Computed values

DFT-LDA gives tantalum(III) nitride [P6₃/mmc, no. 194] a polycrystalline longitudinal sound velocity of 6.588 km/s, a transverse acoustic velocity vT in polycrystalline form of 3.823 km/s and a Debye temperature from elastic constants of 578.7 K. DFT (PBE) predicts that SnWTe8 [P422] (remark: without LO-TO splitting) has a highest-frequency Γ mode without LO–TO splitting of 161 1/cm. MACE-MPA-0 (machine-learned potential) predicts that Rb₂Zn₃N₂Te [P6/mmm, no. 191] has a frequency of the lowest Γ-point optical mode (negative values denote imaginary frequencies) of -40.99 1/cm. DFT-LDA gives PbSnBr₂I₂ [Pm, no. 6] an electron band mass of 0.39 m_e. DFT (PBE) predicts that ordered RbO₃Br₀.₅Cl₀.₅ [Cm, no. 8] (at the lattice parameters of Cs₂O₆BrCl) (remark: doubtful) has a harmonic average of the effective mass of holes over crystal directions of 5.744 m_e. DFT (PBEsol) predicts that zinc-blende iron mononitride [F-43m, no. 216] (+2.4% (001) biaxial strain, out-of-plane dimension fixed) has a density of states within about 0.2 eV of the Fermi energy of 0.684 states/eV per atom, a ⟨vF⟩ of 3.537 10⁵ m/s, an E_strain of 19.64 meV/atom and a mean in-plane stress (negative in compression) of 13.76 GPa. r2SCAN meta-GGA gives TlO4Cl [F-43m] (+2.25% biaxial strain in the (110) plane) an electron band mass of 0.81 m_e. WC gives Cu₅FBr₄ [I4/mmm, no. 139] (under 3 GPa) a density of states within about 0.2 eV of the Fermi energy of 0.051 states/eV per atom. MACE-MPA-0 (machine-learned potential) predicts that ordered In₀.₄Al₀.₆Sb₀.₄As₀.₆ [R3m, no. 160] has a G_Hill of 22.46 GPa, a Young's modulus (Voigt–Reuss–Hill average) of 59.10 GPa, an elastic stiffness constant C11 of 86.22 GPa, an elastic stiffness constant C12 of 35.52 GPa, an elastic stiffness constant C13 of 33.76 GPa and an elastic stiffness constant C33 of 103.0 GPa. revPBE predicts that ordered Cd₀.₅Zn₀.₅O [P3m1, no. 156] has a calculated band gap of 0.2 eV. r2SCAN meta-GGA gives GaAl₂P₃ [P3m1, no. 156] (-2.4% isotropic strain within the (0001) plane) (remark: without LO-TO splitting) a highest-frequency Γ mode without LO–TO splitting of 463 1/cm. DFT (PBE) gives SrAg₂As₂ [P4/nmm, no. 129] a volume per atom of 23 Å³ per atom. r2SCAN meta-GGA gives FePS3 [C2/m] (remark: not the ground state) a largest single-site spin moment (m_max) of 3.308 Bohr magnetons. Experiment gives it an ordered moment of 4.52 μB (monoclinic layered, single crystal, for Fe, 2 K, single-crystal neutron diffraction). HSE06@PBE gives Pb₇S₆Se [C2/m, no. 12] a calculated smallest direct gap of 0.782 eV. DFT (PBEsol) gives ScLaBiTiO₆ [R3, no. 146] a volume per atom of 13 Å³ per atom. PBEsol+D3(BJ) gives rock-salt magnesium monoxide ([111] axis strained uniaxially by -3%) an electron band mass of 0.35 m_e. DFT (PBEsol) gives a two-dimensional crystal of stannous selenide (strained -1% along both in-plane axes) an E_strain of 2.489 meV/atom and a mean normal membrane stress (tension positive) of -0.887 N/m. HSE06 hybrid DFT gives ordered CaZr₀.₅Ti₀.₅O₃ [P4/mmm, no. 123] (at the lattice parameters of Sr₂ZrTiO₆) a calculated smallest direct gap of 3.558 eV. PET-MAD-S 1.6 (machine-learned potential) predicts that dirubidium telluride [P6₃/mmc, no. 194] (under 6 GPa) has a frequency of the lowest Γ-point optical mode (negative values denote imaginary frequencies) of 58.60 1/cm. PET-OMAD-S (machine-learned potential) gives Zn₆S₃SeTe₂ [P3m1, no. 156] a frequency of the lowest Γ-point optical mode (negative values denote imaginary frequencies) of 27.36 1/cm. DFT (PBEsol) gives LiLa₂TaO₆ [P2₁/c, no. 14] (-2% isotropic strain within the (001) plane) (remark: doubtful) an electron band mass of 2.27 m_e. rigid-ion Morse (force field) predicts that Co2SiO4 [Fd-3m] (+2% uniaxial strain along [001], other dimensions held) has an E_strain of 3.096 meV/atom and an axial stress under uniaxial loading (tensile positive) of 4.922 GPa. DFT (PBEsol) predicts that MnCoPt6 [P4mm] (+1.5% uniaxial strain along [100], other dimensions held) has a magnetic moment per atom of 0.0 μB per atom. PET-OMat-S (machine-learned potential) predicts that ordered W₀.₇₅Mo₀.₂₅O₃ [P4/mmm, no. 123] (-2% isotropic strain within the (110) plane) has a volume per atom of 14 Å³ per atom. rVV10 gives Ca₃H₂I₄ [I4/mmm, no. 139] a volume per atom of 38 Å³ per atom. DFT (PBEsol) gives red copper oxide [Pn-3m, no. 224] (-1.5% isotropic strain within the (001) plane) an E_strain of 0.837 meV/atom and a mean in-plane stress (negative in compression) of -0.644 GPa. MACE-MPA-0 (machine-learned potential) predicts that antifluorite Na2Se [Fm-3m] (+1% uniaxial strain along [001]) has an E_strain of 0.332 meV/atom and an axial stress under uniaxial loading (tensile positive) of 0.399 GPa. DFT (PBE) gives Mg2Hg3Zn3S8 [P3m1] (+2% biaxial strain in the (0001) plane) a strain perpendicular to the (0001) plane of -1.516 %. DFT (PBE) gives ordered Ge₀.₂₅Si₀.₇₅ [P-4m2, no. 115] (-3% isotropic strain within the (100) plane) (remark: without LO-TO splitting) a highest-frequency Γ mode without LO–TO splitting of 505 1/cm. As measured, Ge0.25Si0.75 (diamond-type random alloy, Fd-3m) has a highest zone-centre phonon of 502 cm⁻¹ (film, 300 K, Raman scattering). DFT (PBEsol) predicts that Be₂InN₂Cl [P-6m2, no. 187] has an electron band mass of 0.25 m_e. DFT (PBEsol) predicts that Li₂RhGaO₄ [P-3m1, no. 164] has a volume per atom of 11 Å³ per atom. PBE+U gives CsFe₂O₃ [C2/m, no. 12] a lattice parameter along the a axis of 10.51 Å, a b-axis length of 6.231 Å, a c of 7.746 Å and a lattice angle β of the conventional cell of 116.6 deg.